hexagonal-diamond germanium (P63/mmc, No. 194), +2.4% biaxial strain in the (0001) plane, other dimensions held | HSE06 | computed band gap: 0.00 eV
Ag1 Si1 Y1 (P63mc, No. 186), on the lattice of YAgGe | r2SCAN | computed band gap: 0.00 eV
CuV2O6 (P-1), +0.5% uniaxial strain along [001] | HSE06 | computed band gap: 3.51 eV
magnesium telluride (F-43m, No. 216), +0.8% uniaxial strain along [001] | r2SCAN | computed band gap: 3.08 eV; vs observed: unstrained MgTe (F-43m): band gap 3.67 eV (2 K)
Sr2PbO4 (I4/mmm), on the lattice of Sr2GeO4 | r2SCAN | computed band gap: 2.18 eV; vs observed: unstrained Sr2PbO4 (orthorhombic Pbam): band gap 1.75 eV (powder, 300 K, UV-Vis diffuse reflectance)
SrPb2O2Br2 (C2/m), on the lattice of SrPb2O2Cl2 | HSE06 | computed band gap: 3.21 eV
Mg2 S3 Se1 Zn2 (P3m1, No. 156) | HSE06 | computed band gap: 2.96 eV
La2 Na1 O6 Ta1 (P21/c, No. 14) | r2SCAN | computed band gap: 4.54 eV
As1 In5 P3 Sb1 (Cm, No. 8), +2.25% biaxial strain in the (001) plane, other dimensions held | HSE06 | computed band gap: 0.39 eV
perovskite Sc3AlN | HISS+SOC | computed band gap: 0.00 eV
C4 K1 N4 Na3 (Pm, No. 6) | evGW0@r2SCAN | computed band gap: 10.30 eV
Bi3 Sb1 Se2 Te4 (R3m, No. 160), +1.5% uniaxial strain along [1-100] | r2SCAN+D3(BJ)-ATM | computed band gap: 0.66 eV
niobium disilicide (Cmcm, No. 63), +2.4% biaxial strain in the (001) plane, other dimensions held | v2-sregTM | computed band gap: 0.00 eV; vs observed: unstrained NbSi2 (P6222): band gap 0 eV (a metal, no gap)
Mg2 Pb1 S2 Se1 (C2/m, No. 12) | HSE06 | computed band gap: 1.71 eV
Cu1 Ni2 Ta1 (Pmmm, No. 47), on the lattice of TaPt2Cu | HSE06 | computed band gap: 0.00 eV
O10 Sr4 Ti3 (I4/mmm, No. 139), -0.8% biaxial strain in the (110) plane | AM05 | computed band gap: 1.82 eV; vs observed: O10 Sr4 Ti3 (I4/mmm): band gap 3.39 eV (film, 49.3 nm, in the basal plane, ellipsometry and reflectivity)
lithium hexafluorophosphate (Fm-3m, No. 225) | HSE06 | computed band gap: 10.35 eV
zinc selenide, +0.75% uniaxial strain along [110] | LDA+U | computed band gap: 1.62 eV; vs observed: unstrained ZnSe (F-43m): band gap 2.67 eV (300 K, direct)
Sr6AsP3 (Cm) | HSE06 (remark: doubtful: it relaxed to a cell whose proportions differ from the given one's by over 8%) | computed band gap: 1.95 eV
Sc3CuO (Pm-3m) | r2SCAN+rVV10 | computed band gap: 0.00 eV
LaYPd2 (Fm-3m), on the lattice of LaYAg2 | PBEsol | computed band gap: 0.00 eV
Br6 K3 Lu1 (C2/m, No. 12), on the lattice of K3LaBr6 | RS-DDH | computed band gap: 7.01 eV
aluminum monotelluride (R-3m, No. 166), +1.5% biaxial strain in the (0001) plane | mTASK | computed band gap: 2.18 eV
CdCuOS (P4/nmm), +1.5% biaxial strain in the (100) plane | HSE03 | computed band gap: 0.00 eV
Cr1 Rh2 (P63/mmc, No. 194), +2% biaxial strain in the (11-20) plane, other dimensions held | HSE06 | computed band gap: 0.00 eV
Br4 Cl2 Cs2 Te1 (I4/mmm, No. 139), on the lattice of Rb2TeCl2Br4 | HSE06 | computed band gap: 2.80 eV
Ba2 Li1 Nb1 O6 (Fm-3m, No. 225) | WC | computed band gap: 0.00 eV
Mo1 Si1 (P213, No. 198), on the lattice of VSi | HSE06 | computed band gap: 0.00 eV
Mo2 Ta1 Ti1 (F-43m, No. 216) | HSE06 | computed band gap: 0.00 eV
Ru3Zn (Pmmm) | r2SCAN | computed band gap: 0.00 eV
Ba3SrNb2O9 (P-3m1), +1.2% biaxial strain in the (0001) plane | M08-SO | computed band gap: 7.30 eV
Pd2 V1 Zn1 (Fmmm, No. 69) | optB86b-vdW | computed band gap: 0.00 eV